DFT results

KLi2AgP2O7 (P2_1) by r²SCAN+rVV10 => volume 11.9 Å³/atom
Ag15InGaP15N32 (I-4) by r²SCANh => volume 11.1 Å³/atom
Y4Hf6Ga2N5 (C2/m) by r2SCAN => volume 16.7 Å³/atom
La4Sc4PS10Cl (P1) by r2SCAN => volume 23.1 Å³/atom
ReRh (Pnma) by r2SCAN => volume 14.1 Å³/atom
CuGeAsS (Pca2_1) by r2SCAN => volume 20.1 Å³/atom
Hf2Bi2N (R-3m) by vdW-DF-cx => volume 21.0 Å³/atom
ordered CuGa0.5Al0.5O2 (R-3m) by r2SCAN => volume 10.4 Å³/atom
Li3Co2Fe3O8 (Im-3m) by r²SCAN+U => volume 9.3 Å³/atom
Hf2MoAl3 (P6_3/mmc) by r2SCAN => volume 17.5 Å³/atom
Cu15B16HSe31S (P1) by r²SCANh => volume 16.7 Å³/atom
bismuth diselenide (C2/m) by vdW-DF3-opt2 => volume 27.5 Å³/atom
bismuth oxide iodate (Pca2_1) by r²SCAN+D4 => volume 14.8 Å³/atom; vs measured: volume = 14.96 Å³/atom (296 K, diffraction)
HfSi2P4 (R3m) by r2SCAN => volume 21.0 Å³/atom
LiMg2Zr2TaN6 (Fdd2) by r2SCAN => volume 11.0 Å³/atom
Ti2MoTe2S4 (R-3m) by r²SCAN+rVV10 => volume 21.4 Å³/atom
Ba4TiBi4 (P-43n) by r²SCAN+rVV10 => volume 41.9 Å³/atom
K2InCr2HfSe8 (C2) by r2SCAN => volume 27.7 Å³/atom
Zr4Cu4In3Ge (P-43m) by r2SCAN => volume 19.2 Å³/atom
AuGaO2 (P6_3/mmc) by r2SCAN => volume 12.0 Å³/atom
lanthanum(III) molybdate (C2/c) by r2SCAN => volume 15.2 Å³/atom; vs measured: volume = 15.21 Å³/atom (diffraction)
Ba2Bi2O5 (Pbam) by HSEsol => volume 17.5 Å³/atom
cadmium tin arsenide (P3m1) by r²SCAN+rVV10 => volume 28.3 Å³/atom
ScZr2TaPbC3 (P6_3mc) by r2SCAN => volume 15.1 Å³/atom
ordered Sn0.25Ge0.5Si0.25 (I-42d) by r²SCAN+rVV10 => volume 24.4 Å³/atom
Co2NiN (C222_1) by r2SCAN => volume 9.7 Å³/atom
MgRuRhIrGeSi (Pnma) by r2SCAN => volume 13.7 Å³/atom
Bi2GeS4 (R-3m) by r²SCAN+D4 => volume 24.6 Å³/atom
Zr2O(AsO4)2 (C2/m) by r2SCAN => volume 14.3 Å³/atom
Sc2AlSiSe4 (P-3m1) by HSE06 => volume 26.0 Å³/atom
RbLi4Ti16Ga14Al4 (P4/mmm) by r²SCAN+rVV10 => volume 17.0 Å³/atom
Ti3N2 (C2/m) by r2SCAN => volume 11.3 Å³/atom